Calculated properties

Within DFT-PBEsol, sigma-nickel pyrophosphate (remark: not the ground state) is found to have a largest spin moment on one atom of 1.625 μB.
Within DFT (LDA), a neutral Cu-on-Al antisite (5-fold site) in La2CuZn4Al3 (P-4m2) (30-atom cell, from the pure elements) (remark: doubtful: it includes the strain energy of another functional's geometry) is found to have a formation energy of 0.78 eV.
CuPS3 (C2/m) was studied in PBE0-1/3, where its calculated band gap equals 3.25 eV. As measured, CuPS3 (P42/mnm) has a band gap of 2.2 eV (298 K, UV-vis diffuse reflectance).
Sc$_2$CuGa$_3$ (P3m1) was studied in hybrid DFT (HSE06), where its density of states within about 0.2 eV of the Fermi level equals 0.157 states/eV per atom.
CdHg$_2$SSe$_2$ (100) (Cmc2$_1$) (film thickness 6.4 Å) was studied in HISS (remark: doubtful: it includes the strain energy of another functional's geometry), where its surface energy equals 0.20 J/m².
Within HSEsol+SOC, a (100) film of HfTi2O (about 9 Å thick (on the ordered crystal's own axes), with Ge for the outermost Ti) is found to have a density of states within about 0.2 eV of the Fermi level of 0.438 states/eV per atom.
Within r2SCAN+SOC, the (010) surface of Ca6Zn5Ga (Cmmm) (7.6 Å film) is found to have a work function of 3.10 eV.
cinnabar-type mercury selenide (P3$_2$21) was studied in r2SCAN+D3(BJ), where its lattice constant a equals 4.317 Å and its lattice constant c equals 9.809 Å.
Within SevenNet-0 (machine-learned potential), AgZn$_2$GaS$_2$Se$_2$ (Cm) is found to have a formation energy of -0.58 eV per atom.
2H-BaNiO3 (P63/mmc) was studied in PET-OMAD-S (machine-learned potential), where its bulk modulus equals 90 GPa.
Within DFT-PBEsol, Mg$_5$Sc$_4$ (I4/mmm) is found to have a volume of 22.9 Å³ per atom.
Cu$_4$Si (110) (I4/m) (film thickness 4.0 Å) was studied in rev-vdW-DF2, where its work function equals 4.57 eV.
Within hybrid DFT (HSE06), BaFeP (100) (P4/nmm) (film thickness 13.3 Å) is found to have a work function of 2.66 eV.
TeSeO$_4$ (Ima2) was studied in DFT-PBEsol, where its formation energy equals -0.97 eV per atom.
Sc$_4$GeTe$_4$ (110) (C2/m) (film thickness 3.8 Å) was studied in DFT-PBEsol, where its surface energy equals 0.74 J/m².
Within DFT-PBEsol, BaPtSi$_3$ (I4mm) is found to have a density of states within about 0.4 eV of the Fermi level of 0.318 states/eV per atom.
Within DFT (r2SCAN), LaPtInGa$_2$ (P4/nmm) is found to have a lattice constant a of 4.438 Å, a lattice constant c of 10.94 Å, a density of 9.064 g/cm³, a mean distance to the nearest neighbour of 2.717 Å and a shortest distance between two atoms of 2.429 Å.
Ba$_4$CaF$_{10}$ (100) (I4/m) (film thickness 9.5 Å) was studied in hybrid DFT (HSE06), where its mean distance to the nearest neighbour equals 2.422 Å, its distance between the film's outermost nuclei equals 8.357 Å and its shortest distance between two atoms equals 2.208 Å.
Within DFT (r2SCAN), the (100) surface of Ta3As (I-4) (12.9 Å film) is found to have a surface energy of 2.41 J/m².
Ta2WMo2 (Fmm2) was studied in r2SCAN+SOC, where its density of states within about 0.4 eV of the Fermi level equals 0.603 states/eV per atom.
K$_2$CdSbH (010) (P2$_1$/m) (film thickness 4.8 Å) was studied in hybrid DFT (HSE06), where its calculated smallest direct gap equals 2.130 eV.
Within DFT (r2SCAN), a neutral vacancy on the silicon sublattice (V$_{\mathrm{Si}}$) (5-fold site) in La$_2$Ir$_4$CuSi$_3$ (P-4m2) (relative to the pure elements, supercell of 30 atoms) is found to have a formation energy of 3.73 eV.
Within PBEsol+SOC, PrCo2B2(101) surface (#139) (9.9 Å slab) is found to have a largest spin moment on one atom of 1.921 μB and a largest orbital moment on one atom, in size of 1.257 μB.
Hf$_4$TiW (Amm2) was studied in HISS, where its density of states within about 0.4 eV of the Fermi level equals 0.743 states/eV per atom and its energy of mixing from Ti5W and Hf5W in the Cmmm structure equals 50.96 meV/atom.